Computed values

| Formula | Symmetry | Case | Theory | Remark | Result | measured |
|---|---|---|---|---|---|---|
| cubic PbCsF3 | - | (001) biaxial strain, ε = -1.5% | PET-OMAD-S (machine-learned potential) | - | energy relative to the unstrained cell 3.370 meV/atom; mean in-plane stress, positive in tension -1.671 GPa | - |
| PbAl2SnO6 | I-42m | - | r2SCAN meta-GGA | - | density 7.491 g/cm³; mean distance to the nearest neighbour 1.996 Å; lattice constant a 5.323 Å; lattice constant c 7.447 Å; mean distance from the Pb site to its 20 nearest neighbours 2.914 Å | - |
| ordered In0.5Ga0.5Se | - | sheet | PET-OMat-S (machine-learned potential) | - | mean in-plane Young's modulus of the sheet 50.11 N/m | - |
| Li2CO3 | P63/mmc | - | GGA-PBE | - | volume 10 Å³/atom | Li2CO3 (C2/c): volume 9.74 Å³/atom (diffraction) |
| tetragonal SiO2 | #139 | - | MACE-MPA-0 (machine-learned potential) | - | volume 18 Å³/atom | SiO2 (P3221): volume 13.03 Å³/atom (diffraction) |
| orthorhombic AlB3As4 | #44 | at 1.5 GPa | GFN1-xTB (tight binding) | - | volume 15 Å³/atom | - |
| SnZn4SeTe4 | R3m | - | MACE-MPA-0 (machine-learned potential) | doubtful: it includes the strain energy of another functional's geometry | formation energy -0.3 eV/atom | - |
| tetragonal ordered KTa0.5Nb0.5O3 | #99 | (001) biaxial strain, ε = -2% | SevenNet-l3i5 (machine-learned potential) | - | energy relative to the unstrained cell 11.23 meV/atom; mean in-plane stress, positive in tension -6.476 GPa | - |